According to GGA-PBEsol, SSe3SnZn3 (Pmm2) has a volume of 24.4 Å^3/atom.
At the r²SCAN level, AlInN5Sc3 (Imm2) shows a theoretical direct band gap of 1.574 eV.
According to LDA, SrIn3 (R-3m) (remark: doubtful: it includes the strain energy of another functional's geometry) has an E_form of -0.31 eV/atom.
At the LDA level, PbSe2Te2Zn3 (Amm2) shows a volume of 26.5 Å^3/atom.
At the PET-MAD-S 1.6 (machine-learned potential) level, AcBrS (P4/nmm) shows an E_form of -2.49 eV/atom.
According to PET-OMat-S (machine-learned potential), Pb2SeSn3Te4 (C2/m) has a transverse wave speed cT in a polycrystalline solid of 1.686 km/s and a θD^el of 174.7 K.
According to rVV10, Zr2PtS4Se2 (P3m1) has an E_form of -1.20 eV/atom.
At the GGA-PBEsol level, CuGaTiZn (Pmmm) (lattice fixed to that of TiAuZnGa) shows an electron-phonon coupling strength λ of 0.538 and a mean free path le of conduction electrons at 300 K of 3.892 nm.
According to HSE, In5Al2As4P3 (R3m) (+4.5% shear strain between [1-100] and [0001]) has a wavenumber of the lowest-lying optical phonon at the Brillouin zone centre (negative if imaginary) of 29.09 1/cm.
According to r²SCAN, Ag2Au2BaCa (P-3m1) (at 4 GPa) (remark: without LO-TO splitting) has a highest Γ-point phonon frequency of 193 1/cm.
According to PET-OMat-S (machine-learned potential), CaMgGe (F-43m) has a longitudinal wave velocity of the polycrystalline aggregate of 4.884 km/s, a transverse wave speed cT in a polycrystalline solid of 2.929 km/s and a θD^el of 325.0 K.
According to GW (G0W0@HSE06), B5N3PAs (Imm2) (+0.75% shear strain between [001] and [100]) has a theoretical direct band gap of 1.606 eV.
At the MACE-MPA-0+D3(BJ) (machine-learned potential) level, S2SeTe2Zn5 (R3m) (+0.5% [1-100] uniaxial strain) (remark: without LO-TO splitting) shows a highest Γ-point phonon frequency of 312 1/cm.
At the r2SCAN+rVV10 level, BiInO4 (C2/c) shows a volume of 12.5 Å^3/atom.
At the CAM-B3LYP level, BiCsF6K2 (R3) shows a theoretical direct band gap of 9.215 eV.
At the LDA level, BaC2MgO6 (R-3) shows an E_form of -2.50 eV/atom. In the lab, BaC2MgO6 (R-3c) shows a formation enthalpy of -2351 kJ/mol (298.15 K, temperature dependence of the solubility product).
According to HSE, CdMgP4Si2 (I-4) (biaxially strained by +2.4% in the (001) plane) has a volume of 21.3 Å^3/atom.
According to GGA-PBEsol, Sr2Ag2AsPO8 (Amm2) has an ε(0) of 10.5.
At the r2SCAN+SOC level, CsAu2F3 (Immm) shows a volume of 21.0 Å^3/atom.
At the r²SCAN level, NbVW2 (Fm-3m) shows a density of 13.59 g cm⁻³, an avg. NN distance rNN of 2.728 angstrom, a unit-cell edge length a of 6.300 angstrom and a W-site bond length averaged over the 8 nearest neighbours of 2.728 angstrom.
According to LDA, O8Sc4Sn (C2/m) has a harmonic mean of the directional hole effective masses of 4.184 m_0.
At the PET-OMat-S (machine-learned potential) level, CaNiPtSi2 (I-4m2) shows an E_form of -0.78 eV/atom.
At the r²SCAN level, CoCu4Ta (F-43m) (remark: doubtful: a missing or small moment may come from starting with too little spin, or none) shows a DOS within ~0.2 eV of EF of 0.367 states/eV per atom.
At the r²SCAN level, LiAlH2 (Cmcm) shows a theoretical Eg of 0.19 eV.